Computed values

## BiGaSe3 (Ama2)
rev-vdW-DF2 results
mean atomic volume: 29.3 Å3/atom

## Bi16Ca16FeMg7 (P1, No. 1)
r2SCAN+rVV10 results
net spin moment: 0.00 μ_B/atom

## Ta5W (C2/m, No. 12), (4 0 -1) surface plane
r2SCAN+rVV10 results
surface formation energy: 3.22 J/m2

## Na2S3Zn2 (P2_1/c, No. 14)
HSE06 hybrid DFT results
calculated Eg^dir: 3.29 eV
experiment: Na2S3Zn2 (C2/c): band gap 3.6 eV (powder, diffuse reflectance)

## AsMgPSi (I2_12_12_1, No. 24), H interstitial
the study of a defect (r2SCAN, against HSE06's band edges) results
energy of formation of the defect with the Fermi energy at the gap centre, in the growth limit that favours it: 1.36 eV

## AlCo4Fe3 (Im-3m, No. 229), (3 1 0) surface plane
r2SCAN meta-GGA results
surface formation energy: 2.91 J/m2

## OZn2Zr4 (Fd-3m, No. 227)
r2SCAN meta-GGA results
D_calc: 7.07 g/cm³
ΔE vs. competing phases: -10 meV/atom
E_coh: 5.13 eV atom⁻¹
density of states at the Fermi level: 0.39 per eV per atom

## Ag2Y (I4/mmm, No. 139), (0 0 1) surface plane
r2SCAN meta-GGA results
surface formation energy: 1.33 J/m2

## ScCrC2 (P63/mmc)
r2SCAN meta-GGA results
mean atomic volume: 10.4 Å3/atom

## CuHf2N (Cmcm, No. 63), (0 1 0) surface plane
r2SCAN meta-GGA results
workfunction: 4.70 eV

## O4PSb (P2_1/m, No. 11)
r2SCAN+rVV10 results
bulk modulus: 46 GPa
experiment: bulk modulus 36 GPa (monoclinic layered, 300 K, high-pressure powder XRD)

## Ba5Ta4O15 (P-3m1)
r2SCAN+rVV10 results
D_calc: 8.04 g/cm³
ΔE vs. competing phases: -55 meV/atom
E_coh: 7.02 eV atom⁻¹

## HfMo16O64Zr7 (C2/m, No. 12)
rev-vdW-DF2 results
net spin moment: 0.00 μ_B/atom

## GeMoZr (Pnma, No. 62), (2 1 0) surface plane
r2SCAN meta-GGA results
surface formation energy: 1.94 J/m2

## IPrTe (Pmmn, No. 59)
HSE06+D3 results
formation energy per atom: -1.62 eV atom⁻¹

## dolomite-type SrSn(BO3)2 (R-3), interstitial S
r2SCAN, against HSE06's band edges results
donor CTL below the CB minimum: 3.94 eV
EA − EV: 3.72 eV
depth ΔE of the deepest defect level from the closer of Ec and Ev: 2.05 eV